| formula | space group | case | theory | volume [Å³ per atom] | experimental value |
|---|---|---|---|---|---|
| zinc-blende beryllium monosulfide | F-43m, cubic | uniaxially strained by -3% along [111] | MS2 | 14 | - |
| SnPb3Se4 | Pm-3m | - | PET-OMAD-S (machine-learned potential) | 28 | - |
| Tl2CdTe4 | I-4, tetragonal | - | DFT (PBEsol) | 35 | - |
| InGa2AlAs4 | I-42m | - | DFT-LDA | 23 | - |
| BSb (boron antimonide) | F-43m, cubic | - | DFT (PBEsol) | 18 | - |
| NaCl-type potassium bromide | - | - | r2SCAN+rVV10 | 35 | volume = 35.69 Å³/atom (diffraction) |
| B2 AgSc | Pm-3m, cubic | at 2.5 gigapascals | DFT (r2SCAN) | 19 | AgSc (Pm-3m) at ambient pressure: volume = 19.86 Å³/atom (diffraction) |
| rock-salt titanium(IV) carbide | - | - | GFN1-xTB (tight binding) | 10 | volume = 10.13 Å³/atom (diffraction) |